CsHoS2 [R-3m, #166]
functional: HSE06
remark: 4f levels left out
calculated band gap: 3.0 eV

CdF5Ni [C2/c, #15]
functional: HSE06
calculated band gap: 3.0 eV

BLi3S3 [Pnma, #62]
functional: HSE06
calculated band gap: 4.1 eV

In2MgSn2 [P4/mbm, #127]
functional: r2SCAN
calculated band gap: 0.0 eV

C8H10Br2CdN6O2 [P-1, #2]
functional: r2SCAN+rVV10
calculated band gap: 3.7 eV

C11H19NO4 [P1]
functional: HSE06
calculated band gap: 6.2 eV

LaNNi2Sn [Cmcm, #63]
functional: HSE06
calculated band gap: 0.0 eV

SrSc2Si3O10 [P21/m]
functional: HSE06
calculated band gap: 6.8 eV

Ba2MnO24Sr6Ti7 [Cmm2, #35]
functional: HSE06
calculated band gap: 3.2 eV

CaLi2O6Pu [R-3, #148]
functional: HSE06
calculated band gap: 2.4 eV

FeLa2Sn2 [C2/m, #12]
functional: HSE06
calculated band gap: 0.0 eV

Ga4As3P [P-43m]
functional: HSE06
calculated band gap: 1.7 eV
expt.: Ga4As3P (alloy, F-43m): band gap 1.72 eV (film, photoluminescence)

Cu6CmO8Cl [Fm-3m, #225]
functional: HSE06
calculated band gap: 0.0 eV

BiLa8Si5 [I-4, #82]
functional: r2SCAN
calculated band gap: 0.0 eV

Be2Cl6Te7 [Pnnm, #58]
functional: HSE06
calculated band gap: 1.8 eV

Ce2Ge2OSr2 [I4/mmm, #139]
functional: HSE06
calculated band gap: 0.0 eV

PrRb3Se6Sm2 [C2/m, #12]
functional: HSE06
remark: 4f levels left out
calculated band gap: 2.6 eV

Br8CaGe3 [R-3m, #166]
functional: HSE06
calculated band gap: 3.1 eV

GaGeLa [I4_1md, #109]
functional: r2SCAN
calculated band gap: 0.0 eV

Pd7S4 [P21212]
functional: r2SCAN
calculated band gap: 0.0 eV

F8Li2Np [I4/mmm, #139]
functional: r2SCAN+U
calculated band gap: 1.4 eV

MnPd7Te2 [I4/mmm, #139]
functional: r2SCAN
calculated band gap: 0.0 eV

Ba2InO6Sb [Fm-3m, #225]
functional: HSE06
calculated band gap: 2.6 eV

CuMgP [P4/nmm, #129]
functional: HSE06
calculated band gap: 0.7 eV

GeLaS4Tl [P2_1/m, #11]
functional: HSE06
calculated band gap: 2.9 eV

MgO6PtPu [P-31c, #163]
functional: HSE06
calculated band gap: 2.3 eV

CsHgPo [Immm]
functional: HSE06
calculated band gap: 0.2 eV

BaCaGa4Pt2 [Amm2, #38]
functional: r2SCAN
calculated band gap: 0.0 eV

PaSeSBr [P3m1]
functional: r2SCAN+rVV10
calculated band gap: 1.4 eV

CoGe2MnYb [I-4m2, #119]
functional: HSE06
calculated band gap: 0.0 eV

Ge4NbNi2Zr [P4mm, #99]
functional: r2SCAN
calculated band gap: 0.0 eV

beta-Mg24Y5
functional: r2SCAN
calculated band gap: 0.0 eV